First-principles data

HSE06+D3 predicts that hexagonal TeAsCl (No. 186) (+1.2% uniaxial strain parallel to [11̄00]) has a calculated smallest direct gap of 1.825 eV, a ΔE vs. the undeformed cell of 0.769 meV per atom and a stress along the uniaxial loading direction (positive for tension) of 0.824 GPa.
DFT-HSE06 gives trigonal Al₂GaP₃ (No. 156) (P = 0.5 GPa) a calculated smallest direct gap of 3.078 eV.
HSE06@PBE predicts that tetragonal AlPSe₄ (No. 82) has a calculated smallest direct gap of 2.485 eV.
In the lab, Al0.5In0.5P (alloy, F-43m) shows a smallest direct gap of 2.69 eV (film, 5 K). r²SCANh predicts that InAlP2 (P-4m2) (+1.5% biaxial strain in the (100) plane) has a calculated smallest direct gap of 2.141 eV.
DFT-PBEsol predicts that BeCd2STe2 (P63mc) (on the lattice of BeZn2STe2) has a calculated smallest direct gap of 0.506 eV.
PBEsol+D3 gives Be3Zn3S4Te2 (P3m1) a calculated smallest direct gap of 1.339 eV.
mBJ gives rhombohedral AlSiP (No. 160) a calculated smallest direct gap of 2.623 eV.
DFT-HSE06 gives monoclinic SnPb₂CaTe₄ (No. 10) (-1.2% uniaxial strain parallel to [001]) a calculated smallest direct gap of 0.875 eV, a ΔE vs. the undeformed cell of 0.727 meV per atom and a stress along the uniaxial loading direction (positive for tension) of -0.572 GPa.
WC predicts that trigonal Hf₂TiO₆ (No. 162) has a calculated smallest direct gap of 2.258 eV.
DFT-HSE06 predicts that rhombohedral AlGa₃InSb₅ (No. 160) has a calculated smallest direct gap of 0.458 eV.
As measured, unstrained ZnLaPO (P4/nmm) has a band gap of 1.5 eV (approximate). DFT-HSE06 predicts that rhombohedral ZnLaPO (No. 166) ([112̄0] axis strained by -4.5%, remaining dimensions unchanged) has a calculated smallest direct gap of 2.021 eV, a ΔE vs. the undeformed cell of 22.88 meV per atom and a stress along the uniaxial loading direction (positive for tension) of -9.125 GPa.
DD-RSH-CAM gives rhombohedral RbCsBr₂ (No. 166) a calculated smallest direct gap of 7.617 eV.